Simulation summary

With r2SCAN+rVV10, we obtain for TiOF$_{2}$ (space group #5) a formation energy per atom of -3.58 eV atom⁻¹. Calculations on LuSbTe (space group #129) with r2SCAN+rVV10 yield a magnetic moment of 0.00 μ_B/atom. Calculations on Ga$_{2}$O$_{3}$ (space group #164) with HSE06 yield a calculated band gap of 4.07 eV. As measured, Ga2O3 (β, C2/m) has a band gap of 4.8 eV (298 K). Calculations on 1.4 µm of Al2Ga2As3P, doped to 1e15 cm⁻³ with PBEsol yield a formation energy relative to the binaries of 16.0 meV/atom. Calculations on a (010)-oriented Si$_{2}$N$_{3}$H surface (space group #36) with r2SCAN+rVV10 yield a γ$_{surf}$ of 2.14 J/m². With r2SCAN, we obtain for ordered In$_{0.25}$Ga$_{0.75}$N (space group #31) a density of 6.41 g/cc, an E$_{hull}$ (compound itself excluded from the hull) of 19 meV/atom and an energy of cohesion of 4.25 eV atom⁻¹. With r2SCAN, we obtain for a (001)-oriented WBe$_{12}$ surface (space group #139) a workfunction of 4.66 eV. Calculations on CaLuAg$_{2}$ (space group #225) with r2SCAN yield a density of 7.72 g/cc, an E$_{hull}$ (compound itself excluded from the hull) of 60 meV/atom, an energy of cohesion of 3.29 eV atom⁻¹ and a total DOS at the Fermi energy of 0.68 per eV per atom. Calculations on a (001)-oriented LaCuC surface (space group #131) with r2SCAN yield a workfunction of 1.68 eV. Calculations on a (331)-oriented Ni$_{2}$P surface (space group #225) (spin-restricted) with PBE yield a γ$_{surf}$ of 1.26 J/m². Calculations on HfBe (space group #63) with r2SCAN yield an atomic volume of 15.5 Å3/atom. With r2SCAN, we obtain for a (001)-oriented TiMoS surface (space group #129) a workfunction of 4.00 eV. Calculations on a (102)-oriented BaIr$_{2}$Ga$_{2}$ surface (space group #129) with PBE yield a γ$_{surf}$ of 0.89 J/m². With a hybrid's calculation of manganese's light (HSE06 ΔSCF on r2SCAN+U's structure, scaled to measurement), we obtain for CaSn(BO3)2 (space group R-3) a luminescence energy of divalent manganese of 2.36 eV. With PBE0, we obtain for Na3Sc2(PO4)3 (space group C2/c) an E$_{g}$^PBE0 of 7.61 eV. With PBEsol, we obtain for PtSnSb (space group #198) a density of 10.60 g/cc and a total DOS at the Fermi energy of 0.65 per eV per atom. Calculations on BaIr$_{6}$B$_{3}$ (space group #187) with r2SCAN yield an atomic volume of 15.5 Å3/atom. Calculations on cubic YOF (space group #216) with an estimate of Ce³⁺'s light (PBEsol ΔSCF and a learned potential's force constants, scaled to measurement) yield an estimated Ce³⁺ 5d→4f emission energy of 3.49 eV. With PBE hop and exchange barriers with kinetic Monte Carlo, we obtain for Al/Al(100) at −2% strain, 540 K and 100 ML/s a proportion of atoms entering the seed by place exchange of 0.0 %. With r2SCAN, we obtain for Mg(CN)$_{2}$ (space group #215) an atomic volume of 23.8 Å3/atom. With VASP (PBEsol with hybrid band edges), we obtain for Ge, doped with 10^19.63 cm⁻³ Ga, grown at 900 °C a log₁₀ of the hole density in cm⁻³ of 19.63, an acceptor level measured from the valence-band edge of 0.00817 eV and a dopant supersaturation of -0.656 eV. With r2SCAN, we obtain for CsLaRh4Ge4 (cesium lanthanum rhodium germanide) (space group No. 129) an atomic volume of 22.0 Å3/atom. Calculations on Ca$_{2}$PdH$_{4}$ (space group #139) with r2SCAN+rVV10 yield a magnetic moment of 0.00 μ_B/atom. With r2SCAN+rVV10, we obtain for Yb2Pd2Cd (space group P4/mbm) (remark: the magnetic order is undecided) a magnetic moment of 0.11 μ_B/atom.